1. TiLaO3 in P3m1: PBE density of states N(E) averaged over approximately EF ± 0.2 eV 0.475 states/eV per atom, spin polarisation near the Fermi level 96.90 %, maximum local spin moment 0.777 μB [expt.: TiLaO3 (Pnma): ordered moment = 0.45 μB (for Ti, 10 K, G-type antiferromagnet, powder neutron diffraction)]
2. AlCu in P-6m2: PBEsol density of states N(E) averaged over approximately EF ± 0.2 eV 0.242 states/eV per atom, average electron speed at the Fermi level 8.508 10⁵ m/s
3. Bi3In2Ag2Au3 in C2/m: PBEsol (remark: doubtful: the k-mesh, or the interpolation on it, may be too coarse) density of states N(E) averaged over approximately EF ± 0.2 eV 0.428 states/eV per atom
4. InPdNa in F-43m, under 1.5 GPa pressure: PBE density of states N(E) averaged over approximately EF ± 0.2 eV 0.391 states/eV per atom, average electron speed at the Fermi level 8.154 10⁵ m/s
5. TaRu3 in P63/mmc: PBE density of states N(E) averaged over approximately EF ± 0.2 eV 1.284 states/eV per atom, relative total energy (Pm-3m phase taken as zero) 8.12 meV atom⁻¹
6. ordered Ge1.5Si0.5C in P3m1, under 3 GPa pressure: PBEsol density of states N(E) averaged over approximately EF ± 0.2 eV 0.319 states/eV per atom
7. CuGdCaO4 in I4mm: PBEsol density of states N(E) averaged over approximately EF ± 0.2 eV 0.259 states/eV per atom, spin polarisation near the Fermi level -0.32 %, maximum local spin moment 6.777 μB
8. ordered Sn0.25Ge0.75 in R3m, ε_biax = -0.5% in the (0001) plane: PBEsol (remark: doubtful: the k-mesh, or the interpolation on it, may be too coarse) density of states N(E) averaged over approximately EF ± 0.2 eV 0.067 states/eV per atom
9. Co2FeSi6 in P-3m1, -1% strain applied along the [0001] axis: PBE density of states N(E) averaged over approximately EF ± 0.2 eV 0.522 states/eV per atom
10. MnCuB8 in C2/m, at 3 GPa: PBEsol density of states N(E) averaged over approximately EF ± 0.2 eV 0.290 states/eV per atom, spin polarisation near the Fermi level 2.95 %, maximum local spin moment 0.520 μB
11. MoHfN2 in P-3m1, ε_biax = +2% in the (11-20) plane: PBE density of states N(E) averaged over approximately EF ± 0.2 eV 0.280 states/eV per atom, strain energy per atom 16.80 meV atom⁻¹, mean in-plane normal stress in the tension-positive convention 12.07 GPa
12. Sb2RuCoO6 in P4mm, under 4 GPa pressure: r2SCAN density of states N(E) averaged over approximately EF ± 0.2 eV 0.314 states/eV per atom
13. Hf4BNS2 in P-3m1, on the lattice of Ti4BNS2: PBE (remark: doubtful) density of states N(E) averaged over approximately EF ± 0.2 eV 0.102 states/eV per atom
14. Al3Ir in R-3m: LAK density of states N(E) averaged over approximately EF ± 0.2 eV 0.361 states/eV per atom, average electron speed at the Fermi level 6.859 10⁵ m/s
15. RuPt5Ge2Si in Pm, ε_biax = +1% in the (100) plane: RPBE density of states N(E) averaged over approximately EF ± 0.2 eV 0.523 states/eV per atom
16. Ga2SeTe2, 2D sheet, constrained to the Sc2SeTe2 lattice: PBE density of states N(E) averaged over approximately EF ± 0.2 eV 0.479 states/eV per atom
17. fcc Au: r2SCAN density of states N(E) averaged over approximately EF ± 0.2 eV 0.272 states/eV per atom, average electron speed at the Fermi level 14.16 10⁵ m/s, modulus of rigidity (Hill average) 18.36 GPa, modulus of elasticity (Hill average) 53.00 GPa, elastic stiffness coefficient c11 169.4 GPa, elastic stiffness coefficient c12 147.6 GPa [expt.: shear modulus = 27 GPa (polycrystal, pure, annealed), Young's modulus = 78 GPa (fcc), C11 = 192.5 GPa (fcc, single crystal, 300 K), C12 = 169.7 GPa (single crystal, 0 K)]
18. MoWTaTi in Cmm2, ε_biax = +1.6% in the (010) plane: PBE density of states N(E) averaged over approximately EF ± 0.2 eV 1.139 states/eV per atom, strain energy per atom 6.485 meV atom⁻¹, mean in-plane normal stress in the tension-positive convention 4.044 GPa
19. Pt2Ge3 in P-3m1: PBEsol density of states N(E) averaged over approximately EF ± 0.2 eV 0.486 states/eV per atom
20. HfZr2CN2 in P3m1, constrained to the Ti2HfCN2 lattice: PBEsol density of states N(E) averaged over approximately EF ± 0.2 eV 0.251 states/eV per atom
21. CdAgMg2 in Fm-3m, under 2 GPa pressure: revPBE+D3(BJ) density of states N(E) averaged over approximately EF ± 0.2 eV 0.252 states/eV per atom, average electron speed at the Fermi level 13.11 10⁵ m/s
22. NiPtCoMn in Pmmm: PBEsol density of states N(E) averaged over approximately EF ± 0.2 eV 1.297 states/eV per atom, average electron speed at the Fermi level 2.395 10⁵ m/s, spin polarisation near the Fermi level -2.89 %, maximum local spin moment 3.145 μB
23. NbVN2 in Pmm2, +1.6% biaxial strain in the (001) plane, other dimensions held: r2SCAN density of states N(E) averaged over approximately EF ± 0.2 eV 0.101 states/eV per atom, strain energy per atom 12.77 meV atom⁻¹, mean in-plane normal stress in the tension-positive convention 12.64 GPa
24. VNb4C5 in R-3m, +2% (11-20) biaxial strain, out-of-plane dimension fixed: r2SCAN density of states N(E) averaged over approximately EF ± 0.2 eV 0.424 states/eV per atom